DFT results

Crystal  Space group  Case  measured  Theory  Remark  Result
rhombohedral Al₂Te₄Ti  #160  -  -  rev-vdW-DF2  -  volume 29 Å³ per atom
C40 HfSn₂  -  -  -  r²SCAN  -  volume 22 Å³ per atom
monoclinic Cd₃Cu₈GaGdGe₃Se₁₂Te₄  #8  -  -  r2SCAN+rVV10  -  volume 24 Å³ per atom
Ru2Al2Si  I4/mmm  (107) surface  -  r²SCAN  -  work function 4.5 eV
monoclinic Bi₃Ga₅O₁₂  #15  -  -  HSE  -  calculated least direct gap 3.31 eV
BaYCuTe2Se  Cmcm  -  -  r2SCAN+rVV10  -  bulk modulus 48 GPa
hexagonal AgCuLu₂O₄  #187  -  -  HSE  -  calculated band gap 3.1 eV
CoRh2Zn  P4/mmm  -  -  r²SCAN  -  formation energy -0.2 eV per atom
rhombohedral HfO₃Pb  #161  -  HfO3Pb (perovskite, Pbam): band gap = 3.4 eV (optical measurement)  HSE  -  calculated band gap 4.1 eV
tetragonal AlClO₃Sr₂  #129  -  -  r2SCAN+rVV10  -  volume 15 Å³ per atom
orthorhombic Al₄GeMgN₆  #31  -  -  r²SCAN  -  net magnetic moment 0.0 μB per atom
trigonal AuRb₂  #164  -  -  r2SCAN+rVV10  the magnetic order is undecided  net magnetic moment 0.1 μB per atom